Simulation summary

When cubic CSn₇ (space group P4̄3m) is calculated with PBE, the volumetric mass density is 5.683 g/cm^3, the ⟨dNN⟩ is 2.529 Å, the a-axis lattice constant is 6.269 Å and the mean first-shell distance at the Sn site is 2.732 Å.
We ran PBE on hexagonal As₄BrKO₆ (space group P6/mmm) and found that its volumetric mass density is 3.701 g/cm^3, its ⟨dNN⟩ is 2.103 Å, its a-axis lattice constant is 5.350 Å, its cell length c is 9.314 Å and its Br-site bond length averaged over the 24 nearest neighbours is 3.792 Å. Experiment gives it a = 5.257, c = 8.955 Å (X-ray diffraction).
When orthorhombic hafnium germanate (space group Pmn2₁) is calculated with PBEsol, the volumetric mass density is 8.015 g/cm^3, the ⟨dNN⟩ is 1.940 Å, the a-axis lattice constant is 3.069 Å, the b is 9.252 Å, the cell length c is 4.598 Å and the Hf-site bond length averaged over the 6 nearest neighbours is 2.056 Å.
When hexagonal MoReTe₄ (space group P6̄m2) is calculated with rev-vdW-DF2, the volumetric mass density is 8.603 g/cm^3, the ⟨dNN⟩ is 2.719 Å, the a-axis lattice constant is 3.588 Å, the cell length c is 13.72 Å and the Te-site bond length averaged over the 3 nearest neighbours is 2.719 Å.
When 2H-gallium antimonide is calculated with PBEsol, the volumetric mass density is 5.569 g/cm^3, the ⟨dNN⟩ is 2.644 Å, the a-axis lattice constant is 4.308 Å, the cell length c is 7.105 Å and the Sb-site bond length averaged over the 4 nearest neighbours is 2.647 Å. When GaSb (cubic, F-43m) is measured, the density is 5.61 g/cm³.
When trigonal F₅Li₂OSb (space group P3₁) is calculated with PBE, the volumetric mass density is 3.929 g/cm^3, the ⟨dNN⟩ is 1.940 Å, the a-axis lattice constant is 5.101 Å, the cell length c is 13.88 Å and the Sb-site bond length averaged over the 6 nearest neighbours is 1.966 Å.
We ran PBE on orthorhombic N₃Nb₂Ta (space group Cmcm) (Cmcm ordering, 56% unlike pairs) and found that its volumetric mass density is 10.55 g/cm^3, its ⟨dNN⟩ is 2.210 Å, its a-axis lattice constant is 2.977 Å, its b is 15.48 Å and its cell length c is 5.584 Å.
When Ir4GeSi3 (space group Pmc21) is calculated with PBEsol, the volumetric mass density is 13.37 g/cm^3, the ⟨dNN⟩ is 2.428 Å, the a-axis lattice constant is 3.286 Å, the b is 12.59 Å, the cell length c is 5.558 Å and the Ir-site bond length averaged over the 10 nearest neighbours is 2.666 Å.